DFT results

| compound | space group | system | functional | remark | result | experimental value |
|---|---|---|---|---|---|---|
| tetragonal WZr8Hf7O32 | #121 | - | DFT (r2SCAN) | - | average volume per atom 11.1 Å^3/atom | - |
| PbHf2C MAX phase | - | - | DFT (r2SCAN) | - | surface energy for the energetically favored orientation and termination 0.61 J/m^2; work function Φ for the most stable facet and termination 4.79 eV | - |
| tetragonal Ni3Zn4Mg24SrO32 | #139 | - | r2SCAN+U | - | ΔH_f -2.66 eV per atom | - |
| monoclinic ScY7O12 | #15 | (011) surface plane | G0W0 from r2SCAN, with the vacuum from r2SCAN | - | one-shot GW electron affinity at the most stable facet 1.34 eV; G0W0 ionization potential of the most stable surface 7.45 eV | - |
| orthorhombic VAl2O5 | #63 | - | HSE06 (on a learned potential's structures, which DFT didn't relax again where its forces were small, with any size correction from that potential's own relaxations, and in HSE06's lattice) | - | lowest barrier to long-range interstitial Cu migration with the HSE06 hybrid functional 1.232 eV | - |
| monoclinic MoGd2O6 | - | - | r2SCAN (on a learned potential's structures, which DFT didn't relax again where its forces were small, with any size correction from that potential's own relaxations) | - | hydrogen interstitial migration energy for three-dimensional diffusion 1.073 eV | - |
| rock-salt ThS | - | helium interstitial | DFT (r2SCAN) | - | He-induced change in net cell magnetic moment (one atom added) 0.00 μ_B | - |
| monoclinic MgTi2O10P2 | #14 | - | hybrid DFT (HSE06) | - | average volume per atom 11.6 Å^3/atom | - |
| orthorhombic ZnBa2S3 | #62 | - | hybrid DFT (HSE06) | - | average volume per atom 26.9 Å^3/atom | volume 26.74 Å³/atom (diffraction) |
| Li3Cu4 | R3 | (11-20) surface | the study of adsorption in HSE06+D4 (starting from r2SCAN's structures) | on one of two sides that nearly tie | ΔE_ads of H (HSE06-D4) -0.52 eV; ΔE_ads of S (HSE06-D4) -2.63 eV; HSE06-D4 adsorption energy of H relative to that of S 2.11 eV | - |
| triclinic Al8In3VSb12 | #1 | - | r2SCAN+rVV10 | - | mass per unit volume 4.70 g/cm3; E_hull (compound itself excluded from the hull) 59 meV atom⁻¹; cohesive energy (E_coh) 3.36 eV per atom | - |
| Ga24Si5CO48 | P2/m | (101) surface | DFT (r2SCAN) | - | surface energy σ 1.09 J/m^2 | - |